According to v2-sregTM, rock-salt magnesium sulphide (Fm-3m) has a theoretical smallest direct gap of 4.284 eV.

According to GGA-PBEsol, RaZrO3 (Pm-3m) has a lowest optical phonon at the zone centre (negative if imaginary) of 112.8 cm⁻¹, a mean electronic relative permittivity of 5.019, a long-wavelength refractive index (mean over directions) of 2.240 and a birefringence (extraordinary less ordinary index) of 0.000.

According to rev-vdW-DF2, Rb4Li2BiSb (Amm2) (+3% uniaxial strain parallel to [001]) has a theoretical smallest direct gap of 0.570 eV.

At the DFT-LDA level, K2CaZnSTe2 (Cm) shows a volume of 31.0 Å³/atom.

At the GGA-PBEsol level, LiBaIrH6 (F-43m) shows a formation energy of -0.54 eV/atom.

At the GGA-PBEsol level, GaAl5N5P (R3) shows an elastic constant C13 of 85.80 GPa, an elastic constant C33 of 304.0 GPa, an elastic constant C44 of 79.37 GPa, a Poisson's ratio (Hill average) of 0.268, a Vickers hardness (empirical estimate) of 13.77 GPa and a longitudinal speed of sound in a polycrystal of 9.012 km/s.

At the HISS level, Mg2Sc2Co (I4/mmm) shows a magnetic moment of 0.23 μB/atom.

At the DFT-LDA level, Ga3BP4 (P-4m2) ((001) plane strained biaxially by +2.25%) shows a theoretical smallest direct gap of 0.546 eV.

In the lab, MgO (rocksalt, Fm-3m) shows a highest zone-centre phonon of 396 cm⁻¹ (single crystal, 300 K, infrared spectroscopic ellipsometry). According to GGA-PBEsol, magnesia (MgO) (R-3m) (remark: without LO-TO splitting) has a highest zone-center phonon of 684 cm-1.

At the HSE level, LaCoAl5 (P4/mmm) (at 3 GPa) shows a density of states within about 0.2 eV of the Fermi level of 0.209 states/eV per atom.

At the HSE level, Ta2VCrCo2 (C2/m) (remark: without LO-TO splitting) shows a highest zone-center phonon of 356 cm-1.

According to GFN1-xTB (tight binding), Zr2S (P63/mmc) has a lowest optical phonon at the zone centre (negative if imaginary) of 40.54 cm⁻¹.